{"formula": "monoclinic tungsten rhenium selenide (WReSe₄)", "sg": "P2₁/m, No. 11", "case": "at 6 GPa", "xc": "optB88-vdW", "near-Fermi-level density of states (DOS, window half-width ≈ 0.4 eV) [states/eV per atom]": 0.319}
{"formula": "orthorhombic lead indium niobate", "sg": "Amm2, No. 38", "xc": "r2SCAN", "calculated E_gap [eV]": 3.4}
{"formula": "monoclinic platinum nickel silicide (PtNi₃Si₄)", "sg": "Pm, No. 6", "case": "+1.5% uniaxial strain along [010]", "xc": "r2SCAN", "calculated E_gap [eV]": 0.0}
{"formula": "cubic Li-Au-Bi compound Li₂AuBi", "sg": "F4̄3m, No. 216", "observed": "a = 6.65 Å (diffraction)", "xc": "PBE", "cell length a [Å]": 6.798, "theoretical density [g/cc]": 8.877, "mean nearest-neighbor separation [Å]": 2.944}
{"formula": "orthorhombic Cu-V-Sn compound Cu₄V₃Sn₄", "sg": "Immm, No. 71", "xc": "PBE", "total magnetic moment per atom [μB per atom]": 0.6}
{"formula": "cubic tungsten disilicide", "sg": "Fm3̄m, No. 225", "observed": "WSi2 (I4/mmm): volume = 13.48 Å³/atom (diffraction)", "xc": "PBE", "volume [Å^3/atom]": 17}
{"formula": "Pb2SSe", "sg": "P4/mmm", "xc": "revPBE", "formation energy per atom [eV atom⁻¹]": -0.6}
{"formula": "orthorhombic tantalum niobium phosphide (TaNbP₂)", "sg": "Imm2, No. 44", "xc": "LDA", "remark": "doubtful", "arithmetic mean of the Voigt and Reuss shear moduli [GPa]": 110.3, "E_VRH [GPa]": 283.1, "ν_H": 0.283, "longitudinal wave speed c_L in a polycrystal [km s⁻¹]": 6.333, "aggregate shear-wave velocity V_S [km s⁻¹]": 3.483, "θ_D from elastic constants [K]": 465.2}
{"formula": "aluminum arsenide", "observed": "smallest direct gap = 3.1 eV", "xc": "GW (G0W0 from PBE)", "calculated lowest direct bandgap [eV]": 3.128}
{"formula": "cubic lithium oxide (Li₂O₃)", "sg": "Pn3̄m, No. 224", "xc": "r²SCAN+D3(BJ)", "volume [Å^3/atom]": 9}
{"formula": "monoclinic SnSi₂O₆", "sg": "C2, No. 5", "case": "+1% uniaxial strain along [100]", "xc": "rigid-ion Morse (force field)", "volume [Å^3/atom]": 15}
{"formula": "ZrWO5", "sg": "Pm", "case": "-1% biaxial strain in the (001) plane", "xc": "r2SCAN", "reciprocal of the direction-averaged inverse hole effective mass [m₀]": 1.881, "mean in-plane normal stress in the tension-positive convention [GPa]": -3.208}